DFT results

When the (100) surface of HfZrAg (I4mm) (8.0 Å film) is calculated with r²SCAN+D3(BJ)-ATM+SOC (remark: doubtful: it includes the strain energy of another functional's geometry), the surface energy per unit area is 2.16 J/m². When Mn2RbCsBr6 (P-6m2) is calculated with DFT (PBEsol) (remark: not the ground state), the bulk modulus B is 15 GPa. We ran DFT (r2SCAN) on a Se substitutional on Zn (SeZn) in chalcopyrite zinc germanium phosphide (1/8 substitution) and found that its lattice parameter a is 5.477 Å, its lattice parameter c is 10.79 Å, its ⟨d_NN⟩ (dopant site, 4-fold coordination) is 2.728 Å and its relative change in mean atomic volume is 1.617 %. We ran TM on the (110) face of BiAgSr (F-43m) (t_film = 5.0 Å) and found that its calculated E_g^dir is 0.526 eV. As measured, W2O3I4 (C2/m) has b = 7.488 Å (single crystal, 100 K, single-crystal X-ray diffraction, on the paper's own axes). When W2O3I4 (C2/m) is calculated with r²SCAN+rVV10, the lattice parameter a is 15.01 Å, the b lattice parameter is 7.492 Å, the lattice parameter c is 9.343 Å, the mass per unit volume is 6.639 g/cm³, the average nearest-neighbor distance is 2.261 Å and the lattice angle β of the conventional cell is 118.4 degrees. We ran DFT (PBEsol) on a Cr substitutional on Zn (CrZn) in zincite (zinc oxide) (1/24 substitution) (remark: doubtful: the moment doesn't fit the electron count, so bands are partly filled on this k-mesh) and found that its total spin moment per cell is 3.429 μ_B and its maximum local spin moment is 2.545 μ_B. When PbSr3O4 (Pm-3m) is calculated with WC, the hole effective mass m_h* harmonically averaged over directions is 0.168 mₑ, the Hill shear modulus is 58.19 GPa, the E_VRH is 145.7 GPa, the ω_max(Γ) of the simulation cell is 285.8 cm-1, the Hill-averaged Poisson ratio is 0.252 and the speed of sound (longitudinal, polycrystalline) is 5.192 km s⁻¹. We ran DFT (r2SCAN) on Zr4Ir3PtGa2Al2 (Imm2) and found that its density of states within about 0.4 eV of the Fermi energy is 0.501 states/eV per atom.